Within r2SCAN+rVV10, the (100) surface of IrSbSe$_4$ (space group C2/m) is found to have a semilocal electron affinity of 4.86 eV and a semilocal ionisation energy of 5.50 eV.

Within r²SCAN, Li$_2$C$_2$N$_8$·2H$_2$O (space group P$\bar{1}$) is found to have an electronic permittivity by r2SCAN of 2.50.

InAsO$_3$ (space group R3m) was studied in HSE06+D3, where its theoretical band gap equals 4.54 eV.

The (310) surface of Hf$_5$O$_2$ (space group C2/c) was studied in r²SCAN, where its surface energy equals 2.11 J/m².

The (111) surface of WTaB (space group Cmcm) (slab: large) was studied in RPBE, where its adsorption energy of H by RPBE equals -0.826 eV.

Within r2SCAN+rVV10, the (001) surface of BaCsI$_3$ (space group Cmcm) is found to have a surface energy of 0.24 J/m².

Within r2SCAN+rVV10, against HSE06's band edges, a hydrogen interstitial defect in Mg$_4$Se$_3$S (space group R3m) is found to have a defect's deepest level, from the nearer band edge of 1.84 eV, a defect's donor level, below the conduction-band bottom of 1.85 eV, a defect's acceptor level, above the valence-band top of 1.84 eV and a formation energy of interstitial H⁺ at the valence-band top of 0.20 eV.

CeAuSb2 (space group P4/nmm) was studied in r2SCAN+rVV10 (remark: the magnetic order is undecided), where its largest atomic moment equals 0.83 μB, its magnetisation equals 0.09 T, its size of the spin polarisation at Fermi level equals 76 % and its lead of parallel spins over the best other order equals 2 meV per magnetic atom. Experimentally, it has an ordered moment of 1.8 μB (for Ce, give or take 0.2, the amplitude of a sinusoidal spin-density wave, at 2 K, by neutron diffraction, on a single crystal) and a saturation moment per atom of 0.4125 μB (single crystal, in a saturating field, along c, 1.5 K, vibrating sample magnetometry up to 30 T).

Hf$_4$AlN$_3$ (space group P6$_3$/mmc) (compare: mixture) was studied in BEEF-vdW against the same mixture relaxed again, where its energy in BEEF-vdW above the mixture of its competing phases equals 11 meV per atom.

Within r²SCAN, the (10$\bar{2}$) surface of RuNb$_3$Ta$_6$ (space group P2$_1$/m) is found to have a work function of 4.62 eV.

Phosphorus substituting for molybdenum in MoCu$_2$O$_4$ (space group Fddd) was studied in the study of a defect (r2SCAN, against HSE06's band edges), where its defect's formation energy in mid-gap, under the growth that favours it equals 0.13 eV.

Sc$_3$BO$_6$ (space group Pnma) was studied in DD-RSH-CAM, where its theoretical band gap equals 7.73 eV.